NiAs-type nickel selenide, (0001) biaxial strain, ε = +2% by DFT-PBEsol → cell volume per atom 15.1 Å3/atom; vs observed: unstrained NiSe (P63/mmc): volume = 15.55 Å³/atom (diffraction)
Ru3TiCN3 (space group P3m1) by PET-OMat-S (machine-learned potential) → cell volume per atom 10.5 Å3/atom
β-Si3N4 (space group P63/m) by PBEsol+D3(BJ) → cell volume per atom 10.3 Å3/atom; vs observed: volume = 10.40 Å³/atom (295 K, diffraction)
ZnCdTe2 (space group R3m), (0001) biaxial strain, ε = -2% by bond-order (force field) → cell volume per atom 29.9 Å3/atom
ZrNb2MoN4 (space group Cm), +2% biaxial strain in the (100) plane by DFT (r2SCAN) → cell volume per atom 11.4 Å3/atom
AlGa2InO6 (space group R3), under uniaxial strain of +1.5% in the [0001] direction by SevenNet-0 (machine-learned potential) → cell volume per atom 10.5 Å3/atom
TaZrCaKO6 (space group F-43m) by SevenNet-l3i5 (machine-learned potential) → cell volume per atom 13.8 Å3/atom
Hf2CoNi3Si4 (space group C222) by PET-OMat-S (machine-learned potential) → cell volume per atom 13.5 Å3/atom
Ru3FeNi4 (space group R-3m), at 2.5 GPa by RPBE → cell volume per atom 12.4 Å3/atom
rock-salt scandium nitride by AM05 → cell volume per atom 11.2 Å3/atom; vs observed: volume = 11.39 Å³/atom (diffraction)
IrRu6 (space group P-3m1), at 3 GPa by GFN1-xTB (tight binding) → cell volume per atom 14.0 Å3/atom
Pb2ZrSnO6 (space group Amm2) by DFT-PBEsol → cell volume per atom 14.1 Å3/atom
Ti2TaZrSi4 (space group Pmmm), at 6 GPa by DFT-PBEsol → cell volume per atom 14.7 Å3/atom
GeSiO4 (space group P-421m) by CHGNet 0.3.0 (machine-learned potential) → cell volume per atom 8.9 Å3/atom
SnV2Ge (space group Pmmm), at 12 GPa by DFT-PBEsol → cell volume per atom 14.6 Å3/atom
Ni2In3 (space group P-3m1) by PET-OMat-S (machine-learned potential) → cell volume per atom 18.2 Å3/atom; vs observed: volume = 17.65 Å³/atom (diffraction)